First-principles data

| formula | symmetry | case | functional | result |
|---|---|---|---|---|
| BaSn(PO4)2 | C2/m | - | r2SCAN+rVV10 | low-frequency dielectric constant 9 |
| ScYS2 | R-3m | pH: 7 | a Pourbaix diagram (r2SCAN, with tabulated energies of ions and oxides) | ΔG_pbx (pH 7, 1.23 V) 5.87 eV atom⁻¹; atomic fraction lost to dissolution or gas evolution at pH 7 and 1.23 V (excluding O and H) 75 %; volume of O-bearing solid corrosion products normalized to the volume of material consumed (pH 7, 1.23 V) 0.4 |